Task: estimate the DFT (PBEsol) result for the molybdenum zirconium titanium nitride MoZrTiN3 (I4mm).
Answer: volume 10.4 Å³ per atom

Q: What does DFT (LDA) give for fluorite CdF2 (Fm-3m)?
A: The volume is 12.4 Å³ per atom.
In the lab, CdF2 (Fm-3m) shows a volume of 13.03 Å³/atom (diffraction).

Task: estimate the DFT (PBEsol) result for L12 LuAl3 (Pm-3m).
Answer: volume 17.9 Å³ per atom

Q: What does DFT (LDA) give for B2 PdCu?
A: The volume is 12.6 Å³ per atom.
In the lab, PdCu (Pm-3m) shows a volume of 13.34 Å³/atom (diffraction).

Q: What does DFT (r2SCAN) give for Cu (Fm-3m) (at 8 gigapascals)?
A: The volume is 10.9 Å³ per atom.
Experimentally, Cu (Fm-3m) at ambient pressure has a volume of 11.81 Å³/atom (diffraction).

Q: What does DFT (r2SCAN) give for Pt (Fm-3m)?
A: The volume is 15.3 Å³ per atom.
Measurements on Pt (Fm-3m) find a volume of 15.09 Å³/atom (diffraction).

Q: What does MACE-MPA-0 (machine-learned potential) give for NaNO2 (Imm2) (-0.5% biaxial strain in the (010) plane)?
A: The volume is 13.9 Å³ per atom.
Experiment gives unstrained NaNO2 (Imm2) a volume of 13.83 Å³/atom (diffraction).

Q: What does DFT (r2SCAN) give for rocksalt MgSe (Fm-3m) (uniaxial [110] strain of +1.5%)?
A: The volume is 20.6 Å³ per atom.